NiAsSe (P213): theory against experiment

Volume. Calculations give 16.62 Å³/atom with r2SCAN meta-GGA, 16.84 Å³/atom with SevenNet-l3i5 (machine-learned potential), 16.13 Å³/atom with PET-OMAD-S (machine-learned potential), 16.93 Å³/atom with DFT (PBE), 16.1 Å³/atom with DFT (PBEsol), 16.85 Å³/atom with PET-OMat-S (machine-learned potential), 15.74 Å³/atom with DFT-LDA, 16.42 Å³/atom with r2SCAN+rVV10 and 16.59 Å³/atom with rSCAN. Measurements give 16.66 Å³/atom (diffraction).

Lattice constant a. Calculations give 5.781 Å with DFT (PBEsol) and 5.879 Å with DFT (PBE). Measurements give 5.845 Å and 5.847 Å (diffraction).